Computed values

r2SCAN+U with independent particles and HSE06's gap, where absorption reaches 1 per μm predicts that hexagonal Fe12BaO19 (#194) (at the r2SCAN+U geometry) (remark: by direct transitions alone, 0.49 eV above the indirect gap) has a computed E_g (optical) of 3.17 eV.
Experiment gives Li2GeO3 (Cmc21) an optical gap of 6.0 eV. r2SCAN with independent particles and HSE06's gap, where absorption reaches 1 per μm predicts that Li2GeO3 (Cmc21) (on the r2SCAN structure) (remark: by direct transitions alone, 0.08 eV above the indirect gap) has a computed E_g (optical) of 5.75 eV.
r2SCAN with independent particles and HSE06's gap, where absorption reaches 1 per μm predicts that tetragonal PbTiO3 (P4mm) (on the r2SCAN structure) (remark: by direct transitions alone, 0.97 eV above the indirect gap) has a computed E_g (optical) of 4.03 eV.
Experiment gives VDyO4 (I41/amd) a band gap of 3.72 eV (powder, diffuse reflectance). r2SCAN with independent particles and HSE06's gap, where absorption reaches 1 per μm gives tetragonal VDyO4 (#141) (at the r²SCAN equilibrium geometry) (remark: 4f levels left out) a computed E_g (optical) of 4.84 eV.
Experiment gives Mg2SiO4 (Pnma) a band gap of 8.8 eV (forsterite, 298 K, approximate value). r2SCAN with independent particles and HSE06's gap, where absorption reaches 1 per μm gives forsterite (Mg2SiO4) (Pnma) (on the r2SCAN structure) a computed E_g (optical) of 7.20 eV.
When RuP4 (P-1) is measured, the band gap is 0.64 eV (h, triclinic, powder, 400 to 550 K, thermal gap, twice the resistivity activation energy, resistivity vs temperature). G0W0 and the Wannier-Mott model, for the lowest exciton, which may be dark or indirect gives triclinic RuP4 (at the r²SCAN equilibrium geometry) (remark: estimated for the indirect exciton, with the direct one at 1.79 eV, and with the binding by the Wannier–Mott model) a computed E_g (optical) of 1.61 eV.
r2SCAN with independent particles and HSE06's gap, where absorption reaches 1 per μm predicts that orthorhombic ZrSrO3 (#62) (at the r²SCAN equilibrium geometry) has a computed E_g (optical) of 5.49 eV.
In experiments on SrLiBO3 (P21/c), the optical gap is 5.81 eV (powder, sol-gel phosphor host, Gd-doped samples studied, diffuse reflectance). r2SCAN with independent particles and HSE06's gap, where absorption reaches 1 per μm gives monoclinic SrLiBO3 (#14) (at the r²SCAN equilibrium geometry) (remark: by direct transitions alone, 0.89 eV above the indirect gap) a computed E_g (optical) of 7.12 eV.
r2SCAN with independent particles and HSE06's gap, where absorption reaches 1 per μm predicts that monoclinic W3Eu2O12 (#15) (at the r²SCAN equilibrium geometry) has a computed E_g (optical) of 3.31 eV.
In the lab, OsSb2 (Pnnm) shows a band gap of 0.2 eV. r2SCAN with independent particles and HSE06's gap, where absorption reaches 1 per μm gives marcasite-type OsSb2 (at the r²SCAN equilibrium geometry) (remark: by direct transitions alone, 0.62 eV above the indirect gap) a computed E_g (optical) of 1.44 eV.
Experiment gives Bi2O3 (P21/c) a band gap of 2.8 eV (approximate). G0W0 and the Wannier-Mott model, for the lowest exciton, which may be dark or indirect predicts that α-Bi2O3 (at the r²SCAN equilibrium geometry) (remark: estimated for the indirect exciton, with the direct one at 3.58 eV, and with the binding by the Wannier–Mott model) has a computed E_g (optical) of 3.41 eV.
Measurements on EuKPSe4 (P21/m) find a band gap of 1.88 eV. r2SCAN+rVV10 with independent particles and HSE06's gap, where absorption reaches 1 per μm gives monoclinic EuKPSe4 (#11) (geometry from r2SCAN plus rVV10 nonlocal correlation) a computed E_g (optical) of 1.62 eV.